First-principles data

K2Nb5O9 (space group P4/mmm) by r2SCAN meta-GGA => density 5.52 g/cm³, energy above competing phases 12 meV/atom, cohesive energy 6.28 eV/atom, states at Fermi level 0.23 per eV per atom
Zr6CN (space group P-31c) by r2SCAN meta-GGA => shear modulus 59 GPa, Young's modulus 153 GPa
NaSc6N2 (space group P3) by a learned potential, on slabs that it relaxed and DFT didn't => mean surface energy of the equilibrium shape, from slabs that a learned potential relaxed and DFT didn't 0.53 J/m², share of the equilibrium shape on its main form of face, from slabs that a learned potential relaxed and DFT didn't 72 %, flatness of the equilibrium shape, from slabs that a learned potential relaxed and DFT didn't 4.91, elongation of the equilibrium shape, from slabs that a learned potential relaxed and DFT didn't 1, sphericity of the equilibrium shape, from slabs that a learned potential relaxed and DFT didn't 0.61
LiZnBeAlSe4 (space group Pc) by r2SCAN+rVV10 => hole mass in the lightest direction 0.90 mₑ, hole mass in the heaviest direction 1.71 mₑ, distance from the holes' edge to the other spin's 0.00 eV, holes' distance to the next band at their edge 0.03 eV
Th9In2As8 (space group R-3m) by r2SCAN meta-GGA => formation energy -1.4 eV per atom
wurtzite-derived Zn2SbN3 (space group Cmc21), (100) surface by r2SCAN+rVV10 => surface energy 1.4 J/m²
Li3U3Sb4 (space group I-43d) by r2SCAN meta-GGA (remark: the magnetic order is undecided) => magnetic moment 0.9 μB per atom
CoPtH (space group P4/mmm) by r2SCAN meta-GGA => shear modulus 83 GPa, Young's modulus 220 GPa
MoIrPt7 (space group Fmm2), (0 1 0) slab by DFT-LDA => work function 5.8 eV
Er2RhSi3 (space group Fmmm), neutral Vac_Er, Er-rich by r2SCAN+rVV10 => formation energy 4.7 eV
TiW2Si3O14 (space group C2) by HSE06 hybrid DFT => computed least direct gap 4.65 eV
K3Er2RhS6 (space group C2/m) by the study of doping limits (r2SCAN, against HSE06's band edges) => p-type doping limit above the valence-band top -0.20 eV, n-type doping limit below the conduction-band bottom 0.45 eV
BaPbS2 (space group P21/c), (1 0 0) slab by r2SCAN meta-GGA => surface energy 0.3 J/m²
Hf3Zr9O23 (space group P1) by r2SCAN meta-GGA => bulk modulus 167 GPa
ordered Mg0.9375Zn0.0625S (space group Cmm2) by r2SCAN meta-GGA => shear modulus 22 GPa, Young's modulus 58 GPa
chalcopyrite LiInSe2 (space group I-42d) by HSE06+D3 => formation energy -1.0 eV per atom
Pd4PtCu4Zn (space group R3m) by HSE06+D3 => computed band gap 0.0 eV
ScNi3Cu2 (space group P213), (2 1 0) slab by r2SCAN meta-GGA => surface energy 2.1 J/m²
Ga2TiS4 (space group P3m1) by HSE06 hybrid DFT => computed band gap 1.2 eV
CrAlSb2 (space group Imm2), (1 1 0) slab by r2SCAN+rVV10 => surface energy 1.0 J/m²
Li4Mg2HfZr3N8 (space group R-3m) by r2SCAN meta-GGA => formation energy -1.4 eV per atom
Li4Sn (space group P213) by r2SCAN+rVV10 => volume 19 Å³ per atom
hexagonal Mg2Ni (space group P6222), elements: metals by r2SCAN meta-GGA => energy of the cheapest swap of two unlike atoms 1.48 eV
Ge3SiO8 (space group Cmmm), interstitial H by derived from HSE06, and from a hydrogen-like model (on r2SCAN's band mass), and from the study of a defect (r2SCAN, against HSE06's band edges) => formation energy of H⁺ at hydrogen's donor level 3.07 eV
RbTlF4 (space group Pbcm) by r2SCAN meta-GGA => formation energy -2.4 eV per atom
Sr15Co2Sc2Ti6O35 (space group P1) by HSE06 hybrid DFT => computed band gap 1.1 eV
Zr24AsO47 (space group P1) by DFT (PBEsol) => formation energy -3.4 eV per atom
Ti3Al2Si4 (space group Imm2) by r2SCAN meta-GGA => formation energy -0.5 eV per atom
B3 BeS by HSE06+D3 => formation energy -1.2 eV per atom; vs expt.: formation enthalpy = -56 kcal/mol (zincblende, 298.15 K, solution calorimetry)
MgRu4Os2Al2Si7 (space group P-1), (1 0 -1) slab by r2SCAN meta-GGA (remark: about 0.9 eV more on a face of like energy) => semilocal ionisation energy 3.35 eV, semilocal electron affinity 3.05 eV
Al2CO (space group I-42d), (2 1 3) slab by r2SCAN meta-GGA (remark: may be polar) => surface energy 2.4 J/m²
LiGaO2 (space group P-3m1) by r2SCAN+rVV10 => volume 9 Å³ per atom; vs expt.: LiGaO2 (Pna21): volume = 10.75 Å³/atom (diffraction)